[DFT-LDA] YGaAl3N5 (space group Imm2): cell volume per atom = 11.7 Å³/atom
[PET-MAD-S 1.6 (machine-learned potential)] trigonal In2Al2PBi3 (space group P3m1): cell volume per atom = 32.0 Å³/atom
[DFT (r2SCAN)] tetragonal PtNiCoSc3 (space group I4/mmm) (remark: doubtful): cell volume per atom = 16.4 Å³/atom
[DFT (PBEsol)] monoclinic AuAg3CsRbAs2 (space group Cm): cell volume per atom = 32.9 Å³/atom
[DFT (r2SCAN)] zinc-blende CdSe (space group F-43m), -2.4% uniaxial strain along [111]: cell volume per atom = 28.6 Å³/atom; vs expt.: unstrained CdSe (P63mc): volume = 28.05 Å³/atom (diffraction)
[DFT (r2SCAN)] tetragonal PtBaSi3 (space group I4mm): cell volume per atom = 19.7 Å³/atom
[DFT (PBEsol)] BeCdZn2S4 (space group R3m): cell volume per atom = 19.2 Å³/atom
[AM05] MgFeO2 (space group I41/amd): cell volume per atom = 9.5 Å³/atom
[DFT (r2SCAN)] hexagonal Al3PdY3Si2 (space group P-62m): cell volume per atom = 19.4 Å³/atom
[DFT-LDA] cubic RhRuTa2 (space group Fm-3m): cell volume per atom = 15.3 Å³/atom
[HISS] orthorhombic SnAg2SSe2 (space group Cmc21): cell volume per atom = 26.6 Å³/atom
[DFT (r2SCAN)] orthorhombic Pd2Co3La (space group Cmmm), -1% [010] uniaxial strain: cell volume per atom = 16.3 Å³/atom